Calculated properties

GW (G₀W₀@r²SCAN) gives anatase TiO2 (I41/amd) (start: r²SCAN) a calculated E$_{gap}$ of 3.7 eV. In the lab, it shows a band gap of 3.2 eV (anatase). PBEsol, harmonic gives Ir$_2$BeGe$_2$ (P$\bar{3}$m1) (element: Ge) a lowest non-acoustic phonon frequency at Γ using the PBEsol functional (negative values denote imaginary modes) of 100 cm^-1, a GGA-PBEsol frequency of the top Gamma-point phonon excluding the LO shift of 434 cm^-1, a lowest phonon frequency at cell-doubling q-points (PBEsol, negative if imaginary) of 54 cm^-1, a most negative imaginary-mode wavenumber calculated with the PBEsol functional (0 if none) of 0 cm^-1, a maximum phonon frequency (PBEsol) of 434 cm^-1 and an average phonon frequency (PBEsol) of 182 cm^-1. r²SCAN+rVV10 predicts that K$_2$NiP (P2$_1$/m) has an E$_{form}$ of -0.4 eV/atom. r2SCAN gives VW4 (I4/m) a mass density of 17.01 g/cm³, an energy relative to competing phases of 4 meV/atom, a cohesion energy of 7.38 eV/atom and a DOS at the Fermi level of 0.38 per eV per atom. PBEsol predicts that Sr2AgGaI (R3m) has a magnetization M of 0.0 μB per atom. HSE06 with spin-orbit coupling predicts that Tl$_3$OCl (P6$_3$/mmc) has an E$_g$ (HSE06+SOC) of 1.96 eV, a spin splitting at the top of the valence band with the HSE06 hybrid functional of 0.000 meV, an α$_R$ (VBM, HSE06) of 0.00 eV Å, a conduction-band-edge spin splitting calculated with HSE06 of 0.000 meV, an α$_R$ (CBM, HSE06) of 0.00 eV Å and a ΔE$_{valley}$ (VBM, HSE06) of 0.000 meV. the Bethe-Salpeter equation (on r²SCAN's bands) predicts that K$_2$LiAlH$_3$F$_3$ (R$\bar{3}$m) has a total oscillator strength of the first bright excitonic transition of 1.44 per nm³, an exciton singlet–triplet splitting of 368.9 meV, a lowest bright exciton oscillator strength for optimally polarised light of 2.2 per nm³, a lowest singlet exciton binding energy from the Bethe–Salpeter equation of 1.134 eV and a first bright exciton energy above S$_1$ of 792 meV. rev-vdW-DF2 predicts that strontium hydride bromide (P4/nmm) has a mass density of 4.37 g/cm³ and an energy relative to competing phases of -52 meV/atom. Experiment gives it a density of 4.24 g/cm³ (PbFCl type). r²SCAN+rVV10 gives GeP$_2$Br$_2$ (P2$_1$) an electron density-of-states effective mass of 0.76 m₀, an electron effective mass in the lightest direction of 0.21 m₀, a m*$_e$ along the heaviest axis of 13.42 m₀, a splitting between the lowest and next conduction bands at the conduction band minimum of 0.43 eV, a density of states effective mass of holes m$_{dh}$ of 1.60 m₀ and a lowest hole effective mass in any crystal direction of 0.17 m₀. Boltzmann equation in r²SCAN+rVV10 predicts that Cs4CdP2 (R-3m) (temperature: 300) has a direction-averaged lattice thermal conductivity κ$_L$ at 300 K from dispersion-corrected r2SCAN of 0.74 W/m-K. r²SCAN+U predicts that Cs2RbFeF6 (Fm-3m) has a mean atomic volume of 20 A^3/atom. r²SCAN+rVV10 gives lithium aluminum chloride (I4$_1$/a) a mass density of 2.01 g/cm³, an energy relative to competing phases of 7 meV/atom and a cohesion energy of 3.72 eV/atom. r2SCAN predicts that Sr2PbSe3 (P-3m1) has an ε$_{elec}$ from r2SCAN of 6.40. r²SCAN, quasi-harmonic to first order predicts that Cu$_6$P$_2$S (I4/mmm) has an average linear CTE at 300 K (r2SCAN) of 21.2 ppm/°C, a r2SCAN Grüneisen parameter γ at 300 K of 2.55 and a r2SCAN thermal pressure coefficient at 300 K of 7.21 MPa/K. HSE06 gives TlSnF3 (Amm2) a calculated minimum vertical gap between the valence and conduction bands of 3.14 eV. r2SCAN predicts that Cs2AgSbCl6 double perovskite (Fm-3m) has a mean atomic volume of 31 A^3/atom. Measurements on it find a volume of 30.32 Å³/atom (213 K, diffraction).